compound & symmetry & case & theory & result & measured \\
\hline
hexagonal AlBN₂ & P6̄m2 & - & HSE06 & calculated band gap 3.56 eV & - \\
NiO & - & 2D form, uniaxially strained in-plane by +1.6%, normal to a shortest lattice vector & HSE06 & calculated band gap 0.00 eV & - \\
rhombohedral ScInO₃ & R32 & - & LDA & mean electron mass 0.34 electron masses & - \\
trigonal Sr₃MgNb₂O₉ & P3̄m1 & - & revPBE & volume 13.4 Å³ per atom & - \\
zinc-blende GaAs & F-43m & +1.5% uniaxial strain along [110] & LDA & calculated smallest direct gap 0.329 eV & unstrained GaAs (sphalerite, F-43m): band gap = 1.43 eV (at Γ) \\
Ni6GaSi & P4/mmm & +2% uniaxial strain along [110] & LDA & density of states within about 0.2 eV of the Fermi level 0.925 states/eV per atom; energy relative to the unstrained cell 3.094 meV/atom; uniaxial stress, positive in tension 4.700 GPa & - \\
monoclinic TiSi₃O₈ & C2/m & biaxial ε∥ = +0.75%, (010) plane & PBE & volume 8.8 Å³ per atom & - \\
monoclinic HgZn₃Se₄ & Cm & - & MACE-MPA-0 (machine-learned potential) & lowest optical phonon at the zone centre (negative if imaginary) 27.04 cm⁻¹ & - \\
β′-ZnAg & Pm-3m & - & RPBE & density of states within about 0.2 eV of the Fermi level 0.257 states/eV per atom; mean Fermi velocity 13.90 10⁵ m/s; shear modulus (Hill average) 19.89 GPa; Young's modulus (Hill average) 54.94 GPa; elastic constant C11 82.67 GPa; elastic constant C12 74.31 GPa & C11 = 101.9 GPa (ultrasonic pulse-echo data of Matsuo 1980) \\
GeBiInSe₄ & - & 2D form & PBE & calculated band gap 0.69 eV & - \\
monoclinic NaYC₂O₆ & C2 & -0.8% strain applied along the [100] axis & HSE06@PBE & calculated band gap 6.83 eV & - \\
NbTa & P4/mmm & - & PBE & density 12.28 g/cm³; mean distance to the nearest neighbour 2.764 Å; lattice constant a 2.764 Å; lattice constant c 4.847 Å; mean distance from the Nb site to its 12 nearest neighbours 2.997 Å & - \\
cubic SrCaHf₂O₆ & Fm3̄m & in the unit cell of SrCaTi₂O₆ & PBEsol & mean electron mass 0.42 electron masses & - \\
ZnSiN2 & P3m1 & +1.5% biaxial strain in the (0001) plane & LAK & energy relative to the unstrained cell 5.489 meV/atom; mean in-plane stress, positive in tension 5.918 GPa & - \\
KI & Pm-3m & - & PBE & density 3.362 g/cm³; mean distance to the nearest neighbour 3.762 Å; lattice constant a 4.344 Å; mean distance from the K site to its 8 nearest neighbours 3.762 Å & KI (cubic, Fm-3m): density = 3.12 g/cm³ (298 K) \\
TaWS₄ & - & 2D form & PBEsol & energy of formation -1.06 eV per atom & - \\